Computed values

tetragonal NiIr3Fe4 (I4/mmm); DFT-r2SCAN (remark: not the ground state); density of states within about 0.2 eV of the Fermi level: 1.126 states/eV per atom; spin polarisation near the Fermi level: 1.05 %; largest spin moment on one atom: 2.847 μB
tetragonal Co7Cr (P4/mmm), biaxially strained by -1.5% in the (001) plane; DFT-PBEsol (remark: doubtful); net magnetic moment: 0.93 μB per atom
hexagonal Bi2ZnZr6 (P-62m); SevenNet-0 (machine-learned potential); formation energy: -0.30 eV per atom
β-manganese monoboride, ↑↑↓↓ spin order; DFT-r2SCAN; net magnetic moment: 0.00 μB per atom [experimental value: MnB (Pnma): saturation moment per atom 0.96 μB (extrapolated to 0 K)]
trigonal HgCdBeSe3 (P3m1), +1% biaxial strain in (0001), no Poisson relaxation; PET-OMat-S (machine-learned potential); energy relative to the unstrained cell: 1.595 meV/atom; mean in-plane stress, positive in tension: 0.963 GPa
trigonal Fe5Si (P-3m1), +1% biaxial strain in (0001), no Poisson relaxation; v2-sregTM; density of states within about 0.2 eV of the Fermi level: 0.743 states/eV per atom; spin polarisation near the Fermi level: -20.55 %; largest spin moment on one atom: 2.344 μB
hexagonal Mo2NbZrS8 (P-6m2); GFN1-xTB (tight binding) (remark: doubtful: it relaxed to a cell whose proportions differ from the given one's by over 8%); density of states within about 0.4 eV of the Fermi level: 0.365 states/eV per atom
TaCo2Al (Fm-3m), +0.5% biaxial strain in the (001) plane; PET-OMat-S (machine-learned potential); energy relative to the unstrained cell: 0.611 meV/atom; mean in-plane stress, positive in tension: 1.556 GPa
cubic HgSe2 (Fm-3m), keeping the ZnSe2 lattice; OFR2; density of states within about 0.2 eV of the Fermi level: 0.668 states/eV per atom; mean Fermi velocity: 7.215 10⁵ m/s
tetragonal Pd8Mn (I4/mmm); DFT-PBEsol; density of states within about 0.2 eV of the Fermi level: 1.408 states/eV per atom; spin polarisation near the Fermi level: 14.69 %; largest spin moment on one atom: 3.884 μB
orthorhombic NiCoIrV (Pmmm); DFT (LDA) (remark: doubtful); magnetocrystalline anisotropy (positive for an easy axis): -0.026 meV/atom; magnetocrystalline anisotropy per volume (positive for an easy axis): -0.369 MJ/m³
rhombohedral InTiSc2O6 (R3); DFT-r2SCAN; formation energy: -3.14 eV per atom
trigonal NiCoPt (P3m1); SevenNet-0 (machine-learned potential); volume: 12.8 Å³ per atom
tetragonal Al5CoMn4 (P4/mmm); DFT-r2SCAN; net magnetic moment: 1.05 μB per atom
trigonal MoWO6 (P3m1), ordered P3m1 structure with 67% unlike-atom pairs; v2-sregTM; hole mass (harmonic mean over directions): 1.973 m_e
hexagonal zinc telluride (ZnTe) (P6422), -3% biaxial strain in (10-10), no Poisson relaxation; DFT-HSE06; mean electron effective mass: 0.10 electron masses [experimental value: unstrained ZnTe (F-43m): electron mass 0.13 m_e]
monoclinic nickel monosilicide (NiSi) (P21/c); SOGGA; volume: 11.3 Å³ per atom [experimental value: NiSi (Pnma): volume 12.09 Å³/atom (diffraction)]
CaMn2Sb2 (P-3m1); PBEsol+DMFT (remark: not the ground state); largest lasting moment of a d shell in the paramagnet: 3.578 μB; largest instantaneous moment of a d shell: 3.717 μB
tetragonal Al2Pd2La (P4/nmm); DFT-PBEsol; volume: 19.2 Å³ per atom
trigonal Sn2TiSc3N2 (P3m1), biaxially strained by +1.6% in the (0001) plane; r2SCAN+D3(BJ)-ATM; density of states within about 0.2 eV of the Fermi level: 0.403 states/eV per atom; energy relative to the unstrained cell: 7.244 meV/atom; mean in-plane stress, positive in tension: 4.338 GPa
monoclinic Ga2PAs (Cm), biaxially strained by +3% in the (010) plane; DFT (LDA); volume: 21.9 Å³ per atom
orthorhombic AuYOTe (Cmme); DFT-PBEsol; volume: 20.3 Å³ per atom
alpha-tungsten hexachloride, P = 1.5 GPa; r2SCAN+rVV10; computed smallest direct gap: 1.650 eV
triclinic C10H9N3 (P-1), P = 1.5 GPa; optB88-vdW (remark: doubtful); mean electron effective mass: 6.26 electron masses